Benchmark for LiBeN2H5F4 (Pna21)

### Density
| source | value | notes |
|---|---|---|
| r2SCAN | 1.91 g/cm³ | calculated |
| experiment | 1.87 g/cm³ | - |

### Volume
| source | value | notes |
|---|---|---|
| r2SCAN | 8.37 Å³/atom | calculated |
| experiment | 8.61 Å³/atom | diffraction |
| experiment | 8.53 Å³/atom | diffraction |